{"formula": "tetragonal YInSc2Te2", "sg": "No. 99", "xc": "DFT-PBEsol", "remark": "without LO-TO splitting", "highest phonon wavenumber at q = 0 (without LO–TO splitting) [cm⁻¹]": 264}
{"formula": "Hf2V3Co", "sg": "R-3m", "case": "-1% uniaxial strain along [11-20]", "xc": "SevenNet-0 (machine-learned potential)", "remark": "without LO-TO splitting", "highest phonon wavenumber at q = 0 (without LO–TO splitting) [cm⁻¹]": 246}
{"formula": "3R graphite (C)", "xc": "r²SCAN+rVV10", "remark": "doubtful: the k-mesh, or the interpolation on it, may be too coarse; without LO-TO splitting", "highest phonon wavenumber at q = 0 (without LO–TO splitting) [cm⁻¹]": 1594, "expt.": "C (diamond, Fd-3m): highest zone-centre phonon = 1332 cm⁻¹ (single crystal, Raman)"}
{"formula": "tetragonal NaCuInGaTe4", "sg": "No. 82", "xc": "PET-OMAD-S (machine-learned potential)", "remark": "without LO-TO splitting", "highest phonon wavenumber at q = 0 (without LO–TO splitting) [cm⁻¹]": 199}
{"formula": "tetragonal Sc2NbAlC", "sg": "No. 123", "xc": "DFT-PBEsol", "remark": "without LO-TO splitting", "highest phonon wavenumber at q = 0 (without LO–TO splitting) [cm⁻¹]": 647}
{"formula": "hexagonal SrPdO3", "sg": "No. 186", "xc": "PET-MAD-S 1.6 (machine-learned potential)", "remark": "without LO-TO splitting", "highest phonon wavenumber at q = 0 (without LO–TO splitting) [cm⁻¹]": 639}
{"formula": "spinel CdIn2O4", "sg": "No. 227", "case": "(110) plane strained biaxially by -2%", "xc": "DFT-r2SCAN", "remark": "without LO-TO splitting", "highest phonon wavenumber at q = 0 (without LO–TO splitting) [cm⁻¹]": 619}
{"formula": "rhombohedral DyY2Si6", "sg": "No. 166", "xc": "PET-OMat-S (machine-learned potential)", "remark": "without LO-TO splitting", "highest phonon wavenumber at q = 0 (without LO–TO splitting) [cm⁻¹]": 398}
{"formula": "rhombohedral CrMo3Ru2", "sg": "No. 166", "case": "(11-20) plane strained biaxially by +2.4%", "xc": "MACE-MPA-0 (machine-learned potential)", "remark": "without LO-TO splitting", "highest phonon wavenumber at q = 0 (without LO–TO splitting) [cm⁻¹]": 219}
{"formula": "monoclinic BeZn3SeTe3", "sg": "No. 8", "xc": "PET-OMAD-S (machine-learned potential)", "remark": "without LO-TO splitting", "highest phonon wavenumber at q = 0 (without LO–TO splitting) [cm⁻¹]": 444}
{"formula": "GaAl2P2As", "sg": "I-4m2", "xc": "PET-OMAD-S (machine-learned potential)", "remark": "without LO-TO splitting", "highest phonon wavenumber at q = 0 (without LO–TO splitting) [cm⁻¹]": 430}
{"formula": "rhombohedral Na2SrPbBr6", "sg": "No. 146", "xc": "DFT-r2SCAN", "remark": "without LO-TO splitting", "highest phonon wavenumber at q = 0 (without LO–TO splitting) [cm⁻¹]": 156}
{"formula": "orthorhombic CdLuNO", "sg": "No. 51", "xc": "DFT-r2SCAN", "remark": "without LO-TO splitting", "highest phonon wavenumber at q = 0 (without LO–TO splitting) [cm⁻¹]": 534}
{"formula": "cubic La3SnO", "sg": "No. 221", "case": "(001) plane strained biaxially by -1.6%", "xc": "DFT-PBEsol", "remark": "without LO-TO splitting", "highest phonon wavenumber at q = 0 (without LO–TO splitting) [cm⁻¹]": 391}
{"formula": "monoclinic Cl", "sg": "No. 14", "case": "under 4.5 GPa", "xc": "r²SCAN+D3(BJ)", "remark": "without LO-TO splitting", "highest phonon wavenumber at q = 0 (without LO–TO splitting) [cm⁻¹]": 468, "expt.": "Cl (Cmce) at ambient pressure: highest zone-centre phonon = 540 cm⁻¹ (15 K, Raman spectroscopy)"}
{"formula": "Li2TlAlSe2S2", "sg": "C2", "xc": "DFT-r2SCAN", "remark": "without LO-TO splitting", "highest phonon wavenumber at q = 0 (without LO–TO splitting) [cm⁻¹]": 448}
{"formula": "SrBiBO4", "sg": "C2/m", "xc": "DFT-r2SCAN", "remark": "without LO-TO splitting", "highest phonon wavenumber at q = 0 (without LO–TO splitting) [cm⁻¹]": 1320}
{"formula": "hexagonal Mn3Co", "sg": "No. 194", "xc": "DFT-HSE06", "remark": "doubtful: a missing or small moment may come from starting with too little spin, or none; without LO-TO splitting", "highest phonon wavenumber at q = 0 (without LO–TO splitting) [cm⁻¹]": 332}
{"formula": "anti-rutile Ti2N", "xc": "DFT-PBEsol", "remark": "without LO-TO splitting", "highest phonon wavenumber at q = 0 (without LO–TO splitting) [cm⁻¹]": 657}
{"formula": "rhombohedral Mg2Cd3SeTe4", "sg": "No. 160", "case": "(10-10) plane strained biaxially by +0.8%", "xc": "DFT-r2SCAN", "remark": "without LO-TO splitting", "highest phonon wavenumber at q = 0 (without LO–TO splitting) [cm⁻¹]": 297}
{"formula": "tetragonal MgZrZn", "sg": "No. 129", "case": "(001) plane strained biaxially by +3.6%", "xc": "PET-MAD-S 1.6 (machine-learned potential)", "remark": "without LO-TO splitting", "highest phonon wavenumber at q = 0 (without LO–TO splitting) [cm⁻¹]": 251}
{"formula": "CsAuS", "sg": "Cmcm", "xc": "PBEsol+D3(BJ)", "remark": "without LO-TO splitting", "highest phonon wavenumber at q = 0 (without LO–TO splitting) [cm⁻¹]": 340}
{"formula": "tetragonal MgCd2HgSe4", "sg": "No. 121", "case": "(001) plane strained biaxially by +2.4%", "xc": "PET-MAD-S 1.6 (machine-learned potential)", "remark": "without LO-TO splitting", "highest phonon wavenumber at q = 0 (without LO–TO splitting) [cm⁻¹]": 270}
{"formula": "monoclinic Cs2Cd2SSe2", "sg": "No. 12", "case": "(100) plane strained biaxially by -1%", "xc": "DFT-HSE06", "remark": "without LO-TO splitting", "highest phonon wavenumber at q = 0 (without LO–TO splitting) [cm⁻¹]": 328}
{"formula": "cubic LuNbO4", "sg": "No. 216", "xc": "r²SCAN+D3(BJ)", "remark": "without LO-TO splitting", "highest phonon wavenumber at q = 0 (without LO–TO splitting) [cm⁻¹]": 972}
{"formula": "CaZrN2", "sg": "R-3m", "case": "at 4 GPa", "xc": "WC", "remark": "without LO-TO splitting", "highest phonon wavenumber at q = 0 (without LO–TO splitting) [cm⁻¹]": 620}
{"formula": "Cu4Si", "sg": "I4/m", "case": "+1.5% uniaxial strain along [001]", "xc": "PET-MAD-S 1.6 (machine-learned potential)", "remark": "without LO-TO splitting", "highest phonon wavenumber at q = 0 (without LO–TO splitting) [cm⁻¹]": 278}
{"formula": "TlScF6", "sg": "R-3", "xc": "HISS", "remark": "without LO-TO splitting", "highest phonon wavenumber at q = 0 (without LO–TO splitting) [cm⁻¹]": 637}
{"formula": "AlN", "case": "under +2.25% shear between [0001] and [11-20]", "xc": "DFT-r2SCAN", "remark": "without LO-TO splitting", "highest phonon wavenumber at q = 0 (without LO–TO splitting) [cm⁻¹]": 740, "expt.": "AlN (F-43m): highest zone-centre phonon = 646 cm⁻¹ (film, infrared spectroscopic ellipsometry)"}
{"formula": "tetragonal MnNi5P", "sg": "No. 123", "xc": "DFT-r2SCAN", "remark": "without LO-TO splitting", "highest phonon wavenumber at q = 0 (without LO–TO splitting) [cm⁻¹]": 391}
{"formula": "V5Pt", "sg": "Cmmm", "case": "on the lattice of V5Ni", "xc": "DFT-PBEsol", "remark": "without LO-TO splitting", "highest phonon wavenumber at q = 0 (without LO–TO splitting) [cm⁻¹]": 329}
{"formula": "Cu2Sb-type MnAlGe", "case": "[001] axis strained by +2%, remaining dimensions unchanged", "xc": "DFT-PBEsol", "remark": "without LO-TO splitting", "highest phonon wavenumber at q = 0 (without LO–TO splitting) [cm⁻¹]": 316}